Simulation summary

monoclinic S<sub>2</sub>SeSr<sub>6</sub>Te<sub>3</sub> (C2, monoclinic) | rSCAN (remark: doubtful: it includes the strain energy of another functional's geometry) | formation energy referenced to the C2/m phases of Sr<sub>6</sub>S<sub>5</sub>Se and Sr<sub>6</sub>Te<sub>5</sub>Se 39.21 meV per atom
rhombohedral C<sub>3</sub>MoNbTa<sub>2</sub> (R3m, rhombohedral), zirconium on the tantalum site (3-fold site), 1 of 8 replaced | DFT-LDA | DOS within ~0.4 eV of E<sub>F</sub> 0.431 states/eV per atom
monoclinic GaS (C2/m, monoclinic), neutral gallium vacancy (site 1 of 3), 36-atom simulation cell | HSE06+D3(BJ) | calculated maximum bandgap in the neighbourhood of the Fermi energy 1.649 eV | calculated electronic gap between occupied and empty levels 0.000 eV; vs expt.: undoped GaS (2H beta layered hexagonal, P63/mmc): band gap = 2.58 eV (300 K, optical absorption)
Hf2Zr2TaS10 (P-3m1), neutral S vacancy (site 5 of 5), 45-atom cell, from the pure elements | MACE-MPA-0 (machine-learned potential) (remark: doubtful: it includes the strain energy of another functional's geometry) | E<sub>form</sub> 3.0 eV
ceria (CeO<sub>2</sub>) (Fm-3m, cubic) | SevenNet-l3i5+D3(BJ) (machine-learned potential) | ΔE<sub>f</sub> -3.5 eV per atom; vs expt.: formation enthalpy = -1088.7 kJ/mol, or -3.7612 eV/atom (cerianite, 298.15 K)
orthorhombic Cu<sub>2</sub>MgS<sub>4</sub>Si (Pmn2<sub>1</sub>, orthorhombic), indium on the silicon site, 1 of 4 replaced | GGA-PBEsol | substitution energy 1.2 eV
L12 Al<sub>3</sub>Ti (Pm-3m, cubic), (111) face, slab thickness = 4.6 Å | r²SCAN | work function 4.4 eV
monoclinic AlAs<sub>4</sub>Ga<sub>2</sub>In<sub>2</sub>Sb (Cm, monoclinic) | PET-OMat-S+D3(BJ) (machine-learned potential) | longitudinal wave speed c<sub>L</sub> in a polycrystal 4.384 km s⁻¹ | polycrystalline shear wave velocity 2.439 km s⁻¹ | Debye temperature from elastic wave velocities 272.2 K
tetragonal CuSb<sub>2</sub>Y (P4/nmm, tetragonal), (100) face, slab thickness = 4.3 Å | GGA-PBEsol | work function 4.2 eV
stannite CdCu<sub>2</sub>Se<sub>4</sub>Sn (I-42m, tetragonal), titanium on the copper site, 1 of 10 replaced | r²SCAN (remark: doubtful: the moment doesn't fit the electron count, so bands are partly filled on this k-mesh) | total spin moment m<sub>s</sub> of the cell 1.753 μB | maximum local spin moment 1.349 μB
VPt2Se4Te2 (C2/m), S substituting for Te, 1 in 6 | rVV10 | substitution energy -0.6 eV
trigonal Ba<sub>2</sub>MnSe<sub>6</sub>Ti (P-3m1, trigonal), (10-10) face, slab thickness = 6.0 Å | r²SCAN (remark: not the ground state) | DOS within ~0.2 eV of E<sub>F</sub> 0.283 states/eV per atom | spin polarization around the Fermi energy 7.78 % | maximum local spin moment 3.060 μB
monoclinic CdMgN<sub>4</sub>Ti<sub>2</sub> (Pc, monoclinic) | optB88-vdW (remark: doubtful: it includes the strain energy of another functional's geometry) | ΔE<sub>f</sub> -1.4 eV per atom
monoclinic NiSi<sub>2</sub>V<sub>2</sub> (C2/m, monoclinic), (001) face, slab thickness = 22.8 Å | HSE (remark: doubtful: it includes the strain energy of another functional's geometry) | surface energy 2.7 J m⁻²
Sn7Ge7Si2 (P3m1) | SOGGA | calculated electronic gap between occupied and empty levels 0.000 eV
Ag6InAl (R-3), (11-20) surface, 3.8 Å film | MACE-MPA-0 (machine-learned potential) | surface energy 0.7 J m⁻²
orthorhombic S<sub>3</sub>Se<sub>2</sub>Zn<sub>5</sub> (Immm, orthorhombic) | MACE-MPA-0 (machine-learned potential) | ΔE<sub>f</sub> -0.5 eV per atom
orthorhombic Al<sub>4</sub>CrHf (Pmma, orthorhombic), neutral nitrogen at an interstitial site, vs. pure elements, 24 atoms/cell | r²SCAN (remark: doubtful) | E<sub>form</sub> -1.2 eV
monoclinic S<sub>4</sub>SeSn<sub>4</sub>Te<sub>3</sub> (Pm, monoclinic) | r2SCAN+D3(BJ) | V/N 27 A^3/atom
cubic Al<sub>2</sub>Fe (Fd-3m, cubic), neutral antisite aluminum on the iron sublattice, 24-atom simulation cell | LAK | DOS within ~0.4 eV of E<sub>F</sub> 0.578 states/eV per atom
cubic Mo<sub>3</sub>W (Pm-3n, cubic) | r2SCAN+SOC | DOS within ~0.4 eV of E<sub>F</sub> 0.543 states/eV per atom
tetragonal HfPt<sub>4</sub>Sb<sub>4</sub>Ti<sub>2</sub> (I-42m, tetragonal), tantalum on the titanium site, 1 of 8 replaced | DFT-LDA (remark: doubtful) | total spin moment m<sub>s</sub> of the cell 0.275 μB | maximum local spin moment 0.057 μB
monoclinic AuSbSe<sub>3</sub>Sr (P2<sub>1</sub>/m, monoclinic), neutral gold vacancy, 24-atom simulation cell | r²SCAN | mean radial displacement of the defect's first coordination shell (positive outward) -0.337 Å | largest displacement of a host atom 0.578 Å
tetragonal Ag<sub>6</sub>O<sub>8</sub>SSi (I4<sub>1</sub>/amd, tetragonal) | r²SCAN | a-axis lattice constant 6.933 Å | lattice constant c 18.06 Å; vs expt.: a = 7.06, c = 17.66 Å (diffraction)